Calculated properties

compound & space group & system & method & remark & average volume per atom [Å³ per atom] & experiment \\
\hline
tetragonal Y$_{4}$Pd$_{4}$GaBi & P4/m & - & DFT-PBE & - & 22 & - \\
TaPF & P3m1 & +1% uniaxial strain along [1-100] & PBE+D3(BJ) & - & 17 & - \\
trigonal MgZn$_{2}$O$_{3}$ & P3m1 & P3m1-ordered, unlike-pair fraction 33% & DFT-PBE & - & 12 & - \\
tetragonal Cd$_{2}$ZnTe$_{3}$ & I$\bar{4}$m2 & uniaxial [001] strain of -1% & bond-order (force field) & - & 32 & - \\
trigonal Mg$_{2}$Cd$_{2}$Se$_{3}$Te & P3m1 & (0001) biaxial strain, ε = +1.2% & DFT-PBE & - & 30 & - \\
monoclinic MgSnO$_{3}$ & C2/m & - & SevenNet-0 (machine-learned potential) & - & 13 & - \\
orthorhombic Ta$_{4}$NbN$_{5}$ & Amm2 & (001) biaxial strain, ε = -2% & DFT-PBEsol & - & 10 & - \\
monoclinic Mo$_{4}$S$_{7}$Se & Cm & - & r²SCAN+D3(BJ) & - & 18 & - \\
rhombohedral Sr$_{4}$PtO$_{6}$ & R$\bar{3}$c & uniaxial [1$\bar{1}$00] strain of +1% & SevenNet-0 (machine-learned potential) & - & 15 & unstrained Sr4PtO6 (R-3c): volume = 14.81 Å³/atom (diffraction) \\
hexagonal AlB$_{2}$P$_{3}$ & P$\bar{6}$m2 & - & DFT (LDA) & - & 15 & - \\
monoclinic LiMoP$_{2}$O$_{8}$ & P2$_{1}$/c & uniaxial [100] strain of -4.5% & DFT-PBE & - & 12 & - \\
trigonal AuAlSe$_{2}$ & P3m1 & - & DFT-PBE & doubtful & 27 & - \\
Sr2ZrTiO6 & P4mm & - & DFT-PBE & - & 14 & - \\
orthorhombic SnGeSi$_{6}$ & Amm2 & uniaxial [010] strain of +1.6% & PET-MAD-S 1.6 (machine-learned potential) & - & 22 & - \\
Sr2HfTiO6 & I4/m & - & MACE-MPA-0 (machine-learned potential) & - & 13 & - \\
tetragonal Ca$_{2}$NbSnO$_{6}$ & I4/m & P = 7.5 GPa & PET-MAD-S 1.6 (machine-learned potential) & - & 12 & - \\
NiCu6Al & R-3m & - & DFT (LDA) & - & 11 & - \\
monoclinic NaHSeO$_{4}$ & P2$_{1}$/c & uniaxial [001] strain of -1.2% & DFT-PBE & - & 14 & unstrained NaHSeO4 (P21/c): volume = 13.01 Å³/atom (diffraction) \\
cubic WMoO$_{6}$ & Fm$\bar{3}$m & (001) biaxial strain, ε = +2% & DFT-PBEsol & - & 14 & - \\
tetragonal ZrSiSe & P4/nmm & - & DFT-PBEsol & - & 18 & volume = 18.30 Å³/atom (diffraction) \\
cubic NaKO & F$\bar{4}$3m & - & DFT-PBE & - & 19 & - \\
trigonal AlBN$_{2}$ & P3m1 & (0001) biaxial strain, ε = -1.5% & DFT-PBEsol & - & 8 & - \\
hexagonal La$_{2}$AlAs$_{3}$ & P$\bar{6}$m2 & P = 2 GPa & PET-OMAD-S (machine-learned potential) & - & 25 & - \\
HfSi5C6 & P3m1 & - & GFN1-xTB (tight binding) & - & 12 & - \\
trigonal MnNbBr$_{6}$ & P$\bar{3}$1m & - & rev-vdW-DF2 & - & 29 & - \\
wurtzite InP & P6$_{3}$mc & - & DFT (LDA) & - & 25 & InP (F-43m): volume = 25.41 Å³/atom (diffraction) \\
trigonal MgZnO$_{2}$ & P3m1 & uniaxial [0001] strain of -1.5% & rigid-ion Morse (force field) & - & 12 & - \\
Al3GaP4 & Cm & - & DFT-PBEsol & - & 20 & - \\
alpha′-Ag$_{3}$In & - & - & DFT (LDA) & - & 17 & volume = 17.79 Å³/atom (diffraction) \\
BiFeO3 & R3c & no spin & DFT-PBEsol & - & 11 & BiFeO3 (R3c): volume = 12.40 Å³/atom (10 K, diffraction) \\
Ag3Cu3Sn2 & Pmm2 & - & PET-OMat-S (machine-learned potential) & - & 17 & - \\
Ba2SrTi3O9 & Pmm2 & -1% uniaxial strain along [010] & DFT-r2SCAN & - & 13 & - \\